Formula & Space group & System & Theory & Remark & Result & experiment \\
\hline
ZrSiC$_2$ & P3m1 & uniaxial strain ∥ [11$\bar{2}$0]: +2.4% & DFT (r2SCAN) & - & calculated band gap 1.23 eV & - \\
rock-salt LaAs & Fm$\bar{3}$m & - & DFT (PBEsol) & - & Hill shear modulus 41.56 GPa; Young's modulus (Voigt–Reuss–Hill average) 104.4 GPa; C11 167.8 GPa; C12 22.84 GPa; C44 28.13 GPa; ω$_{max}$(Γ) of the simulation cell 153.7 1/cm & - \\
GeSiC$_2$ & P$\bar{4}$m2 & +1% axial strain along [001] at fixed cross-section & DFT (PBEsol) & - & calculated band gap 1.34 eV & - \\
Zn2STe & P-4m2 & +1.5% biaxial strain in the (001) plane & HSEsol & - & calculated direct band gap 1.835 eV & - \\
alpha-Ta$_2$C & - & at 3 GPa & DFT (PBE) & - & average volume per atom 13.8 Å^3/atom & Ta2C (P-3m1) at ambient pressure: volume = 13.77 Å³/atom (293 K, diffraction) \\
Ti$_2$AlN & P6$_3$/mmc & +1.2% (0001) biaxial strain & PET-OMAD-S (machine-learned potential) & - & energy relative to the unstrained structure 3.329 meV per atom; average in-plane stress (σ$_{xx}$ + σ$_{yy}$)/2 (tensile > 0) 3.402 GPa & - \\
3C-GaP & - & -0.8% (001) biaxial strain & PBEsol on HSE06 bands+SOC & - & mean mobility of electrons over crystal directions at 300 K 354.9 cm²/(V s); μ$_n$ (∥ strain plane, avg., 300 K) 288.7 cm²/(V s); electron mobility μ$_⊥$ (perpendicular to the strained plane, T = 300 K) 487.5 cm²/(V s); directionally averaged hole mobility at 300 K 313.3 cm²/(V s); mean in-plane hole mobility at 300 K (plane of strain) 327.0 cm²/(V s); mobility of holes along the normal to the strained plane at T = 300 K 286.0 cm²/(V s) & unstrained GaP (F-43m): hole mobility = 150 cm²/(V s) (300 K, handbook's upper value for pure samples); unstrained GaP (zincblende, F-43m): electron mobility = 150 cm²/(V s) (300 K) \\
HfTiCN & P4/mmm & - & DFT (r2SCAN) & - & E$_{form}$ -1.53 eV per atom & - \\
hexagonal HfB$_2$ & - & uniaxial strain ∥ [0001]: -1.6% & LDA (VWN) & - & N(E) within ~0.2 eV of E$_F$ 0.105 states/eV per atom & - \\
β-cristobalite-type GeO$_2$ & I$\bar{4}$2d & - & DFT (PBEsol) & - & D$_{calc}$ 3.594 g/cc; unit-cell parameter c 7.498 Å & GeO2 (amorphous, vitreous): density = 3.637 g/cm³ (298 K) \\
fluorite CdF$_2$ & - & - & LDA (VWN) & - & hole eff. mass (directional harmonic avg.) 2.740 m_e & - \\
WGeTa & I4mm & - & SevenNet-l3i5 (machine-learned potential) & - & bulk modulus B$_0$ 237 GPa & - \\
RbBiS$_2$ & R$\bar{3}$m & - & DFT (PBEsol) & - & D$_{calc}$ 5.309 g/cc; nearest-neighbor distance averaged over all atoms 2.951 Å; a-axis length 4.122 Å; unit-cell parameter c 22.87 Å; average of the 6 shortest interatomic distances from the Rb site 3.280 Å & - \\
rock-salt InN & Fm$\bar{3}$m & - & DFT (PBEsol) & - & D$_{calc}$ 8.509 g/cc; nearest-neighbor distance averaged over all atoms 2.325 Å; a-axis length 4.650 Å; average of the 6 shortest interatomic distances from the N site 2.325 Å & InN (P63mc): density = 6.81 g/cm³ (298 K) \\
AlB2-type ZrB$_2$ & - & at 2.5 GPa & PET-OMAD-S (machine-learned potential) & - & Hill shear modulus 206.8 GPa; Young's modulus (Voigt–Reuss–Hill average) 476.1 GPa; C11 523.9 GPa; C12 48.07 GPa; C13 135.0 GPa; C33 368.9 GPa & ZrB2 (AlB2 type (C32), P6/mmm) at ambient pressure: Young's modulus = 489 GPa (ceramic, 99.8% dense); ZrB2 (P6/mmm) at ambient pressure: shear modulus = 231.7 GPa (single crystal, 300 K, rectangular parallelepiped resonance), C11 = 567.8 GPa (single crystal, 300 K), C12 = 56.9 GPa (single crystal, 300 K), C13 = 120.5 GPa (single crystal, 300 K), C33 = 436 GPa (single crystal, 300 K, rectangular parallelepiped resonance) \\
ZrTi$_2$C$_3$ & P$\bar{3}$m1 & - & DFT (PBEsol) & - & N(E) within ~0.2 eV of E$_F$ 0.152 states/eV per atom; direction-averaged Drude plasma frequency 3.491 eV; Drude ħω_p (ab-plane component) 3.430 eV; Drude plasma frequency for light polarized along c 3.609 eV; directionally averaged resistivity–mean free path product 25.00 10⁻¹⁶ Ω m²; basal-plane ρλ 26.36 10⁻¹⁶ Ω m² & - \\
Sc$_2$AlN$_3$ & P$\bar{3}$m1 & +3% (10$\bar{1}$0) biaxial strain & GW (G0W0@PBEsol) & - & calculated direct band gap 2.800 eV & - \\
NbWC & P4/nmm & - & LAK & - & N(E) within ~0.2 eV of E$_F$ 0.436 states/eV per atom & - \\
rock-salt MgO & - & -3.6% (111) biaxial strain, out-of-plane dimension fixed & LAK & - & calculated direct band gap 6.635 eV & unstrained MgO (rock salt, Fm-3m): band gap = 7.7 eV \\
InGaN$_2$ & R3m & uniaxial strain ∥ [0001]: +1.5% & DFT (PBEsol) & - & a-axis length 3.335 Å; unit-cell parameter c 16.77 Å; D$_{calc}$ 6.553 g/cc; nearest-neighbor distance averaged over all atoms 2.000 Å; shortest bond length from Ga to its first coordination sphere 1.934 Å; distance from gallium to the furthest atom in its first coordination sphere 2.023 Å & - \\
Ti2CN & R3m & on the lattice of Hf2CN & BLYP & - & N(E) within ~0.2 eV of E$_F$ 0.637 states/eV per atom; mean Fermi speed 2.736 10⁵ m/s & - \\
TaZn$_2$ & Fd$\bar{3}$m & - & DFT (r2SCAN) & - & electrical resistivity at 300 K 18.9 μΩ·cm & - \\
CaPb$_3$ & Pm$\bar{3}$m & - & PBE+D3(BJ) & doubtful & N(E) within ~0.2 eV of E$_F$ 0.375 states/eV per atom; mean Fermi speed 5.521 10⁵ m/s & - \\
Ta$_2$Mo$_3$ & R$\bar{3}$m & - & DFT (PBEsol) & - & D$_{calc}$ 13.35 g/cc; nearest-neighbor distance averaged over all atoms 2.724 Å; a-axis length 4.488 Å; unit-cell parameter c 13.89 Å; average of the 14 shortest interatomic distances from the Ta site 2.941 Å & - \\
hcp Zn & P63/mmc & - & DFT (PBEsol) & doubtful & electrical resistivity at 300 K 7.3 μΩ·cm & resistivity = 5.9 μΩ cm (polycrystal, 293 K, handbook value) \\
GaAlN2 & R3m & at 1.5 GPa & GLLB-SC & - & CBM effective mass 0.25 m_e & - \\
CaF$_2$ & Fm$\bar{3}$m & -1% (001) biaxial strain & DFT (PBEsol) & - & average volume per atom 13.1 Å^3/atom & unstrained CaF2 (Fm-3m): volume = 13.59 Å³/atom (diffraction) \\
Nb$_2$TaCN$_2$ & P3m1 & - & DFT (PBEsol) & - & calculated band gap 0.00 eV & - \\
TiSiC$_2$ & P3m1 & - & PET-MAD-S 1.6 (machine-learned potential) & doubtful & orientation-averaged phonon thermal conductivity at 300 K 112.0 W/mK; lattice thermal conductivity perpendicular to the c axis at 300 K 118.8 W/mK; c-axis component of the lattice thermal conductivity tensor at 300 K 98.24 W/mK; direction-averaged lattice contribution to the thermal conductivity at 300 K with every element isotopically pure 122.0 W/mK & - \\
face-centered cubic Pd & - & - & BLYP & - & average volume per atom 16.4 Å^3/atom & volume = 14.75 Å³/atom (diffraction) \\
MgZnAl4O8 & F-43m & - & DFT (PBE) & doubtful: it includes the strain energy of another functional's geometry & energy relative to the composition-weighted average of MgAl$_2$O$_4$ and ZnAl$_2$O$_4$ in their Fd$\bar{3}$m forms -1.662 meV per atom & - \\
CsCl-type MgY & - & - & DFT (r2SCAN) & - & electrical resistivity at 300 K 31.5 μΩ·cm & - \\